Computed values

- osmium (Os) in P63/mmc, at 3 GPa: PBEsol elastic Debye temperature 489.3 K; vs expt.: Os (hexagonal, P63/mmc) at ambient pressure: Debye temperature = 500 K
- NbSiC2 in P3m1: PBEsol elastic Debye temperature 607.1 K
- CdCa in Pm-3m, on the lattice of SrCd: PBE elastic Debye temperature 184.5 K
- ordered Cs0.75Li0.25F in Pm-3m: PET-OMAD-S (machine-learned potential) elastic Debye temperature 200.7 K
- B2 TiRu: PW91 elastic Debye temperature 480.9 K
- ScMg in R-3m: PBEsol elastic Debye temperature 394.6 K
- rock-salt zinc monoselenide: PET-OMAD-S (machine-learned potential) elastic Debye temperature 299.8 K; vs expt.: ZnSe (F-43m): Debye temperature = 276 K (calorimetric, T→0 limit from published cryogenic heat capacities)
- ordered Mg0.5Zn0.5Te in P-4m2, -4.5% biaxial strain in the (001) plane: PBEsol elastic Debye temperature 183.3 K
- TaWMoRu in F-43m: r²SCAN elastic Debye temperature 384.9 K
- VMoC in P3m1: PBEsol elastic Debye temperature 660.8 K
- RuMoNbTi in F-43m: r²SCAN elastic Debye temperature 431.0 K
- AlYN2 in P3m1: PBEsol elastic Debye temperature 438.4 K